Simulation summary

According to HSE06, MgHg3SeTe3 (R3m) (-1.6% biaxial strain in the (0001) plane) has a calculated smallest direct gap of 0.175 eV, an energy relative to the unstrained cell of 4.144 meV/atom and a mean in-plane stress, positive in tension of -1.251 GPa.
According to HISS+SOC, BeCd2Mg2Te5 (No. 160) has a calculated smallest direct gap of 2.305 eV.
According to r2SCAN+D3(BJ), Sr2GeSe4 (No. 11) (keeping the Sr2GeS4 lattice) has a calculated smallest direct gap of 1.678 eV. As measured, unstrained Sr2GeSe4 (Ama2) has a band gap of 2.0 eV (optical).
According to HSE06+D3(BJ), PbZr2GeS6Se2 (No. 8) (at p = 3 GPa) has a calculated smallest direct gap of 1.183 eV.
At the HSE06 level, MgBaB2O5 (No. 5) (+1% biaxial strain parallel to (100), zero out-of-plane strain) shows a calculated smallest direct gap of 6.362 eV, an energy relative to the unstrained cell of 1.110 meV/atom and a mean in-plane stress, positive in tension of 1.313 GPa.
According to HSE06, BiAgSrBa (No. 216) has a calculated smallest direct gap of 0.647 eV.
According to HSE12s, GaSb (No. 166) (under uniaxial strain of -2% in the [0001] direction) has a calculated smallest direct gap of 0.947 eV. Measurements on unstrained GaSb (cubic, F-43m) find a band gap of 0.7 eV (300 K).
According to r2SCAN+D3(BJ)-ATM, GaInCu2S4 (No. 82) has a calculated smallest direct gap of 0.843 eV.
According to DD-RSH-CAM, wurtzite SiC (under uniaxial strain of -3% in the [0001] direction) has a calculated smallest direct gap of 5.072 eV. As measured, unstrained SiC (3C, F-43m) has a smallest direct gap of 6.0 eV (298 K).
At the HSE06 level, In2ScYN4 (No. 99) shows a calculated smallest direct gap of 1.741 eV.
According to HSE06, Mg6SeTe5 (No. 146) has a calculated smallest direct gap of 3.131 eV and a hole mass (harmonic mean over directions) of 0.501 m_e.
According to TPSSh, Nb2HfO7 (No. 205) (at p = 2 GPa) has a calculated smallest direct gap of 4.835 eV.
At the HSE06 level, In4GaAsSb4 (Imm2) (-1.2% biaxial strain in the (001) plane) shows a calculated smallest direct gap of 0.210 eV.
At the ωB97X level, Li2O (No. 136) shows a calculated smallest direct gap of 10.00 eV.
At the r2SCAN level, ordered Cd0.5Hg0.5Se (No. 160) (remark: doubtful: the gap is so narrow that the bands may be crossed or inverted) shows a calculated smallest direct gap of 0.051 eV.
According to optB88-vdW, chalcopyrite AlAgTe2 has a calculated smallest direct gap of 1.145 eV. As measured, it has a band gap of 2.27 eV (chalcopyrite, direct).
According to HSE06+D3(BJ), Sn2HfS6 (No. 148) (at p = 1 GPa) has a calculated smallest direct gap of 1.810 eV.
According to HSE06, PbTiCa2O6 (No. 225) has a calculated smallest direct gap of 3.804 eV and a hole mass (harmonic mean over directions) of 1.133 m_e.
At the PBEsol level, CuLaOS (No. 67) shows a calculated smallest direct gap of 1.313 eV. Measurements on CuLaOS (P4/nmm) find a band gap of 3.1 eV (298 K).
According to HSE06, Cu2InAlSe4 (I-4) (+1.5% biaxial strain in the (001) plane, other dimensions held) has a calculated smallest direct gap of 1.404 eV, an energy relative to the unstrained cell of 4.205 meV/atom and a mean in-plane stress, positive in tension of 1.841 GPa.
At the HSE06 level, MgBeZn4S6 (P3m1) (on the lattice of MgBeZn4Se6) shows a calculated smallest direct gap of 2.997 eV.
According to DD-r2SCANH, Cu2ZnSiS2Se2 (Fmm2) (-1% biaxial strain in the (001) plane) has a calculated smallest direct gap of 2.195 eV.
At the HSE06 level, Mg5SrSb4 (No. 164) shows a calculated smallest direct gap of 1.795 eV.
At the r2SCAN level, Sc2C3N6 (No. 12) shows a calculated smallest direct gap of 2.419 eV.
At the HSE06 level, post-perovskite PtCaO3 shows a calculated smallest direct gap of 3.154 eV.
According to GW (G0W0@HSE06), stannite Cu2ZnSiTe4 (I-42m) has a calculated smallest direct gap of 1.203 eV. In experiments on Cu2ZnSiTe4 (I-42m), the band gap is 1.47 eV (stannite, 300 K, direct).
At the HSE06+D3(BJ) level, ordered Hf0.5Ti0.5S2 (No. 164) ((0001) biaxial strain, ε = +1.2%) shows a calculated smallest direct gap of 1.232 eV.
According to HSE06, ZrHfLa2O7 (No. 8) (at p = 10 GPa) has a calculated smallest direct gap of 4.701 eV.
According to revPBE0, Hf2Pb3O7 (No. 139) has a calculated smallest direct gap of 3.794 eV.
According to LDA, ordered ZnSe0.5Te0.5 (No. 160) ((0001) biaxial strain, ε = +3%) has a calculated smallest direct gap of 0.386 eV. Experiment gives unstrained ZnSe0.5Te0.5 (alloy, F-43m) a band gap of 2.12 eV.
According to BLYP, KLa2NbO6 (C2/m) (-2% biaxial strain in the (001) plane) has a calculated smallest direct gap of 3.901 eV.
At the PBE0-1/3 level, cubic ZnSe shows a calculated smallest direct gap of 3.686 eV. In the lab, ZnSe (F-43m) shows a band gap of 2.7 eV (zincblende, 298 K).